DFT results

Task: estimate the r²SCAN+rVV10 result for Cs2LiAlAs2 in Pmmn.
Answer: volume 31 Å3/atom

Q: What does r2SCAN meta-GGA give for Hg4Ti2Te3S in P-3m1?
A: The volume is 27 Å3/atom.

Q: What does r²SCAN+U give for NaLiCa2Mn2V4(PO4)6 in C2/m?
A: The volume is 12 Å3/atom.

Q: What does r2SCAN meta-GGA give for Zr3O2 in R-3c?
A: The volume is 14 Å3/atom.

Task: estimate the r²SCAN+rVV10 result for Cu4TeS in C222_1.
Answer: volume 17 Å3/atom

In experiments on GeSe (Pnma), the volume is 22.57 Å³/atom (diffraction).
Task: estimate the r²SCAN+D4 result for GeSe in R-3m.
Answer: volume 24 Å3/atom

Q: What does r2SCAN meta-GGA give for YHO in Pnma?
A: The volume is 12 Å3/atom.

Task: estimate the HSE06+D3 result for CsGaAl2As2Te2 in R3m.
Answer: volume 29 Å3/atom

Q: What does r²SCAN+rVV10 give for Cs2ZnSnSe4 in I-42m?
A: The volume is 32 Å3/atom.

Q: What does GGA-PBEsol give for CaTbFe2Si4 in Pm?
A: The volume is 16 Å3/atom.

Q: What does r2SCAN meta-GGA give for sigma-phase Nb2Al?
A: The volume is 17 Å3/atom.

Task: estimate the r2SCAN meta-GGA result for CaNdAlO4 in Cmmm.
Answer: volume 12 Å3/atom